At the r2SCAN level, Ga₂Cr₅C₃ in R3̄m (pressure: 12 GPa) shows an average volume per atom of 10.0 Å³ per atom. According to PBEsol, Mn3Fe2Co2 in Fmmm (at 3 GPa) has an average volume per atom of 10.5 Å³ per atom. At the r2SCAN level, MoW₃O₁₂ in Pmm2 (biaxial ε_∥ = +1%, (010) plane) shows an average volume per atom of 14.2 Å³ per atom. According to LDA, Sc3Cu2Hg in P4/mmm has an average volume per atom of 17.4 Å³ per atom. Measurements on unstrained CoKF3 (Pm-3m) find a volume of 13.49 Å³/atom (diffraction). According to SevenNet-l3i5 (machine-learned potential), CoKF₃ in P4/mmm (uniaxial strain ε = +1.5% along [001]) has an average volume per atom of 13.8 Å³ per atom. According to PET-OMat-S (machine-learned potential), Pd12AuPb3 in P4/mmm has an average volume per atom of 17.0 Å³ per atom. According to PBEsol, UBC in Cmcm (+2.4% biaxial strain in the (001) plane) has an average volume per atom of 11.8 Å³ per atom. According to PET-OMAD-S (machine-learned potential), W₇Mo in P4/mmm has an average volume per atom of 15.7 Å³ per atom. According to r2SCAN, VCrRbCl₆ in P3̄1c (biaxial ε_∥ = +1.5%, (0001) plane) has an average volume per atom of 28.5 Å³ per atom. According to PET-OMat-S (machine-learned potential), ReMnNd₂Ge₂ in P4̄m2 has an average volume per atom of 21.2 Å³ per atom. According to r2SCAN+SOC, La3AuN3 in P4/mmm (+2.25% uniaxial strain along [100]) has an average volume per atom of 18.6 Å³ per atom. At the HSE06 level, CaSrPb₂S₄ in P2/m shows an average volume per atom of 26.1 Å³ per atom. At the LDA level, AlB₂N₃ in P3̄m1 shows an average volume per atom of 10.3 Å³ per atom. According to PBEsol, ScTi2FeO6 in R3 has an average volume per atom of 10.5 Å³ per atom. At the PBEsol level, ZnN in F4̄3m shows an average volume per atom of 11.5 Å³ per atom. According to GAM, L21 AlCo₂Nb (pressure: 4 GPa) has an average volume per atom of 12.9 Å³ per atom. At the r2SCAN level, hexagonal RuZrP shows an average volume per atom of 15.2 Å³ per atom. According to HSE06, Ni₆PtCo in P6̄m2 (remark: doubtful: the cell isn't fully relaxed) has an average volume per atom of 12.2 Å³ per atom. According to PBEsol, CSi₅ in R32 has an average volume per atom of 16.0 Å³ per atom. At the rVV10 level, TaHfSe₃Te in P3m1 shows an average volume per atom of 25.5 Å³ per atom. At the EAM (force field) level, Au₅Ni₄ in I4/mmm shows an average volume per atom of 14.5 Å³ per atom. According to EAM (force field), D03 AlFe₃ has an average volume per atom of 12.5 Å³ per atom. In the lab, WO3 (P21/c) shows a volume of 13.22 Å³/atom (diffraction). According to PBEsol, WO3 in Pm-3m has an average volume per atom of 13.7 Å³ per atom. Measurements on SnO2 (P42/mnm) find a volume of 11.92 Å³/atom (diffraction). At the SevenNet-0 (machine-learned potential) level, SnO₂ in Pbca shows an average volume per atom of 13.2 Å³ per atom. At the HSE06 level, Sn₄MgSr₃Ba₄ in Pm shows an average volume per atom of 39.4 Å³ per atom. According to rev-vdW-DF2, VS₂ in R3m has an average volume per atom of 16.5 Å³ per atom. According to PBEsol, KCN in Pmmn has an average volume per atom of 22.2 Å³ per atom. At the r2SCAN level, BaCdIn in C2/m shows an average volume per atom of 32.5 Å³ per atom. At the PET-OMat-S (machine-learned potential) level, Cr₅TiGe₂ in P4̄m2 (pressure: 12 GPa) shows an average volume per atom of 11.9 Å³ per atom. At the PBEsol level, NbZrSr₂O₆ in I4/m shows an average volume per atom of 13.3 Å³ per atom. Experimentally, K2Li4UO6 (P-3m1) has a volume of 13.64 Å³/atom (diffraction). At the r2SCAN+D3(BJ)-ATM level, K2Li4UO6 in P-3m1 shows an average volume per atom of 13.3 Å³ per atom. At the HSE06 level, PdIr₃Sm₂Si₄ in P4̄m2 shows an average volume per atom of 16.9 Å³ per atom.